Crystal	Symmetry	System	measured	Theory	Cell volume per atom [Å^3/atom]
CsCl-type RuAl	-	pressurized to 12 GPa	RuAl (Pm-3m) at ambient pressure: volume 13.39 Å³/atom (diffraction)	PET-MAD-S 1.6 (machine-learned potential)	13
HfW4NbC6	P3m1	-	-	optB88-vdW	11
tetragonal perovskite BaTiO$_3$	-	-1% (110) biaxial strain	unstrained BaTiO3 (P4mm): volume 12.85 Å³/atom (diffraction)	PBEsol	13
ZrGeO$_4$	I$\bar{4}$m2	-	ZrGeO4 (I41/a): volume 10.41 Å³/atom (diffraction)	LDA	12
ordered Sn$_{0.1}$Si$_{0.4}$Ge$_{0.5}$	Cm	-	-	PBEsol	23
NiAl	R$\bar{3}$m	-1.6% [1$\bar{1}$00] uniaxial strain	unstrained NiAl (Pm-3m): volume 11.96 Å³/atom (diffraction)	MACE-MPA-0 (machine-learned potential)	12
ordered Hf$_{0.25}$Zr$_{0.25}$Ti$_{0.5}$Ge$_{0.5}$Si$_{1.5}$	C2	-	-	PET-OMat-S (machine-learned potential)	16
ordered WS$_{1.5}$Se$_{0.5}$	Cm	pressurized to 3 GPa	-	GFN1-xTB (tight binding)	17